First-principles data

[r2SCAN+rVV10] cubic Ca2HfMoO6 (Fm-3m, no. 225) (remark: doubtful: a missing or small moment may come from starting with too little spin, or none): density of states within about 0.2 eV of the Fermi energy = 0.434 states/eV per atom
[r2SCAN] tetragonal Fe2PtCoNi4 (P4/mmm, no. 123): density of states within about 0.2 eV of the Fermi energy = 0.546 states/eV per atom, spin polarization near the Fermi level = -48.85 %, highest spin magnetic moment among all atomic sites = 3.281 Bohr magnetons, orbital moment of the most magnetic element = 0.061 Bohr magnetons
[r2SCAN] tetragonal Ca4Zn2N2BiSb (P4/mmm, no. 123): lattice constant a = 7.114 Å, c-axis lattice parameter = 4.044 Å, D_calc = 5.273 g/cc, ⟨dNN⟩ = 2.460 Å, minimum first-shell distance around Bi = 3.253 Å, longest Bi–X distance (X = first-shell neighbor) = 3.557 Å
[PBEsol+DMFT] GaCoF6 (R-3), on the lattice of CrCoF6: largest persistent d-electron local moment in the paramagnet = 3.819 Bohr magnetons, largest equal-time local magnetic moment of any d shell = 3.841 Bohr magnetons
[r2SCAN+D3(BJ)] trigonal HfTiS2Se2 (P-3m1, no. 164), -1% biaxial strain in the (0001) plane: calculated VBM–CBM gap = 0.0 eV
[r2SCAN] tetragonal Fe2TeSe6 (P42/mnm, no. 136): volume per atom = 23 Å³/atom
[HSE06] rhombohedral Cd2Pb3S3Se2 (R-3m, no. 166): calculated VBM–CBM gap = 1.3 eV
[PET-OMat-S (machine-learned potential)] Zr6RuRh (I4/mmm): bulk elastic modulus = 113 GPa
[PBEsol] monoclinic Fr3CuAg2Bi2 (C2/m, no. 12), C2/m order with 33% unlike pairs: formation enthalpy = -0.1 eV per atom
[PET-OMAD-S+D3(BJ) (machine-learned potential)] triclinic C16H24Cl2N2O4 (P-1, no. 2): volume per atom = 8 Å³/atom [experiment: volume 8.71 Å³/atom (100 K, diffraction)]
[PBEsol] monoclinic K2Zn2STeSe (Cm, no. 8): formation enthalpy = -0.9 eV per atom
[PET-OMat-S (machine-learned potential)] tetragonal CsFe2As2 (I4/mmm, no. 139): stiffness matrix element C44 = 25.27 GPa, Poisson's ratio (Voigt–Reuss–Hill average) = 0.233, polycrystalline longitudinal sound velocity = 3.205 km s⁻¹, polycrystalline transverse sound velocity = 1.892 km s⁻¹, Debye temperature (elastic) = 221.5 K [experiment: Debye temperature 275 K (ThCr2Si2-type tetragonal, single crystal, calorimetric, specific heat)]